- Li$_{2}$HfI$_{6}$ in R$\bar{3}$: RS-DDH calculated E$_{gap}$ 3.70 eV
- 9R-BaRuO$_{3}$ in R$\bar{3}$m, +3.6% shear strain between [1-100] and [11-20]: r2SCAN electronic DOS in a window of about ±0.4 eV centered on the Fermi energy 0.587 states/eV per atom, strain energy per atom 3.039 meV/atom, tangential stress 1.929 GPa
- ScGa$_{5}$N$_{6}$ in Cm: PBEsol mean atomic volume 11.8 Å³/atom
- Zr$_{2}$TaC$_{2}$N in I4/mmm: HISS calculated E$_{gap}$ 0.00 eV
- Ba$_{2}$Sr$_{2}$SbBr$_{5}$ in Immm: r2SCAN (remark: doubtful: two programs disagree under PBEsol) mean atomic volume 39.0 Å³/atom
- Sc$_{2}$PBi in P6$_{3}$/mmc: HISS mean atomic volume 22.5 Å³/atom
- LuNaSSe in R$\bar{3}$m: r2SCAN calculated E$_{gap}$ 2.83 eV
- HfTiPd$_{2}$Cu$_{2}$Al$_{2}$ in P$\bar{4}$m2: PET-MAD-S 1.6 (machine-learned potential) ΔH$_{f}$ -0.59 eV atom⁻¹
- B2 MnPd in Pm-3m, -2% biaxial strain in the (110) plane: PET-OMat-S (machine-learned potential) (remark: not the ground state) mean atomic volume 14.8 Å³/atom [lab value: unstrained MnPd (Pm-3m): volume 15.63 Å³/atom (diffraction)]
- C in Fd$\bar{3}$m, +1.2% uniaxial strain along [111]: LCBOP (force field) mean atomic volume 5.7 Å³/atom [lab value: unstrained C (Fd-3m): volume 5.67 Å³/atom (diffraction)]
- γ-Si$_{3}$N$_{4}$ in Fd$\bar{3}$m: r2SCAN lattice parameter a 7.731 Å, volumetric mass density 4.033 g cm⁻³, nearest-neighbor distance averaged over all atoms 1.803 Å, shortest N–neighbor distance in the first coordination shell 1.773 Å, longest N bond length in the first coordination shell 1.877 Å [lab value: a = 7.8 Å (γ, powder, X-ray diffraction), density 4 g/cm³ (cubic spinel, X-ray density, X-ray diffraction)]
- B$_{4}$N$_{3}$As in P3m1, +1.2% biaxial strain in the (0001) plane: r2SCAN mean atomic volume 7.7 Å³/atom
- GaPSe$_{4}$ in P$\bar{4}$2c: GLLB-SC calculated E$_{g}$ (direct) 3.120 eV
- Na2Ni2PdSe4 in C2/m: r2SCAN+rVV10 (remark: doubtful: the gap is so narrow that the bands may be inverted) directional harmonic mean hole mass ⟨1/m$_{h}$*⟩⁻¹ 1.078 m₀
- HfSnGe$_{2}$O$_{8}$ in Pmmm: GW (G₀W₀@PBEsol) calculated E$_{gap}$ 3.17 eV
- TiTa$_{2}$C$_{3}$ in Immm: LDA electronic DOS in a window of about ±0.2 eV centered on the Fermi energy 0.299 states/eV per atom
- MgCd$_{4}$SeTe$_{4}$ in Imm2: r2SCAN calculated E$_{g}$ (direct) 1.315 eV
- InAl3N3As in Pm: PBEsol ⟨d$_{NN}$⟩ (As site, 4-fold coordination) 2.371 Å
- Ru$_{4}$Al$_{3}$Ga in Im$\bar{3}$m: LDA mean atomic volume 12.9 Å³/atom
- HgPbTe2 in P-4m2: r2SCAN mean atomic volume 41.6 Å³/atom
- Lu$_{2}$Pt$_{2}$Al in Immm: HISS mean atomic volume 19.9 Å³/atom
- ScSbCo2O6 in R3: r2SCAN (remark: not the ground state) ΔH$_{f}$ -1.98 eV atom⁻¹
- ZnTlAlS$_{4}$ in I$\bar{4}$: r2SCAN mean atomic volume 22.8 Å³/atom
- Rh$_{2}$NiIn$_{4}$ in I4/mmm: r2SCAN ΔH$_{f}$ -0.34 eV atom⁻¹
- PtNO$_{2}$F$_{6}$ in Cmmm, at 3 GPa: rVV10 magnetization M 0.10 Bohr magnetons per atom
- ZnInCd$_{3}$ in Cm: HSE06 (remark: without LO-TO splitting) ω$_{max}$(Γ) 178 1/cm
- ScMgAlO$_{4}$ in R3m: r2SCAN calculated E$_{g}$ (direct) 5.140 eV
- NaAuC$_{2}$ in P4/mmm: HSE06 mean atomic volume 18.8 Å³/atom
- La$_{2}$GaSn$_{2}$Ge in P$\bar{6}$m2: MS1 mean atomic volume 26.4 Å³/atom
- MoSbBi in I4/mmm, +1.5% biaxial strain in the (001) plane: r2SCAN+D3(BJ) strain perpendicular to the (001) plane -2.008 %
- SiGeO4 in P1, +1% biaxial strain in the (100) plane: r2SCAN (remark: without LO-TO splitting) ω$_{max}$(Γ) 1117 1/cm
- MnFe$_{2}$In in Fm$\bar{3}$m: SevenNet-0 (machine-learned potential) mean atomic volume 14.4 Å³/atom